Nb3Sb [Pm-3n] was studied in AM05, where its calculated band gap equals 0.00 eV. Measurements on it find a band gap of 0 eV (a metal, no gap). Pb2LaNbO6 [C2/m] was studied in GW (G0W0@PBEsol), where its calculated band gap equals 2.48 eV. Within PBE, ordered W0.5Mo0.5Pt [Pm] (+4.5% axial strain along [001] at fixed cross-section) is found to have a calculated band gap of 0.00 eV. Sn3P4 [P63/m] was studied in r2SCAN, where its calculated band gap equals 0.00 eV.